LiPd2Sb (space group Fm-3m, #225), neutral Li-on-Sb antisite (LiSb), 32-atom cell, from the pure elements by DFT-LDA (remark: doubtful: it includes the strain energy of another functional's geometry) → E_form 1.1 eV
BNi2 (space group I4/mcm, #140), substitutional P on the B site (PB), 1 in 8 by PET-OMAD-S (machine-learned potential) → energy of substitution -0.1 eV
LaLuO6Y2 (space group Cm, #8) by MACE-MPA-0+D3(BJ) (machine-learned potential) (remark: doubtful: the cell and its end members may not have kept one structure) → mixing energy relative to LaYO3 and LuYO3 in the C2/m structure 14.85 meV/atom
Na2NbO6Ta (space group C2, #5) by GGA-PBEsol → average volume per atom 14 Å3/atom
cubic O3SrTi (space group Pm-3m, #221) by GGA-PBE → electron band mass 0.58 m_0 [lab value: electron mass = 1.8 mₑ (roughly, a density-of-states mass, at light doping, below 9 K, from the electronic specific heat, on Nb-doped single crystals)]
SSeZn2(11-20) (space group P3m1, #156), 5.8 Å film by DFT-LDA → VBM depth below vacuum 6.3 eV
CoNiAl2 (space group I4/mmm), (100) surface, 10.1 Å film by PET-OMat-S (machine-learned potential) → surface energy γ 1.8 J/m²
InGaPAs (space group R3m), (11-20) surface, 8.3 Å film by GGA-PBEsol → VBM depth below vacuum 5.1 eV
ThCr2Si2-type Co2P2Sr(101), 3.5 Å film by DFT-LDA → theoretical E_gap 0.0 eV
Ag2Co5 (space group C2/m, #12) by EAM (force field) → average volume per atom 13 Å3/atom
rock-salt PbTe(001), 16.1 Å film by SCAN → VBM depth below vacuum 4.6 eV [lab value: PbTe (Fm-3m): ionisation energy = 5 eV (sum of gap and electron affinity)]
NbP2Ta(010) (space group Imm2, #44), 8.3 Å film by HSE → theoretical E_gap 0.0 eV
SnSiGe2 (space group P63mc), (10-10) surface, 7.1 Å film, hydrogen-capped by GGA-PBEsol → VBM depth below vacuum 4.5 eV
ScAlN2, (11-20) film, about 8 Å thick ({110} on the underlying cubic axes), with In for the outermost Al by GGA-PBEsol → VBM depth below vacuum 3.7 eV
AlCuIn (space group Fmmm, #69) by GGA-PBEsol → electronic density of states near the Fermi level (within about 0.2 eV) 0.355 states/eV per atom
half-Heusler PdSbSc, substitutional Ti on the Sc site (TiSc), 1 in 8 by HSE → theoretical E_gap (HOMO-LUMO) 0.000 eV
BeMgO2 (space group P3m1, #156) by DFT-LDA (remark: doubtful: it includes the strain energy of another functional's geometry) → ΔH_f -2.8 eV/atom
β-Sn(001), 4.0 Å film by r2SCAN+rVV10 (remark: doubtful) → vacuum work function 4.7 eV [lab value: Sn (I41/amd): work function = 4.43 eV (contact potential difference)]
BN (space group Fmm2), C substituting for N, under +0.75% of biaxial strain in the (010) plane, 1 in 12 by r²SCAN → net spin magnetization integrated over the cell 1 μB, maximum spin magnetic moment on a single atom 0.314 μB
AlHS2, two-dimensional (2D) nanosheet by GGA-PBE → VBM depth below vacuum 5.4 eV
Ga3InSe4 (space group P3m1, #156) by PBE+D3(BJ) → lattice constant a 3.831 Å, c lattice constant 16.18 Å
ferroelectric LiO3Ta (space group R3c, #161), neutral Li interstitial (Li_i), 40-atom cell, from the pure elements by r2SCAN+D3(BJ) → E_form -0.1 eV
ScBiSb2Se6, Mn substituting for Sc in a sheet, 1 in 4 by GGA-PBEsol → energy of substitution 3.7 eV
CdHg2Te5Zn2(010) (space group Imm2, #44), 4.5 Å film by GGA-PBEsol → VBM depth below vacuum 5.1 eV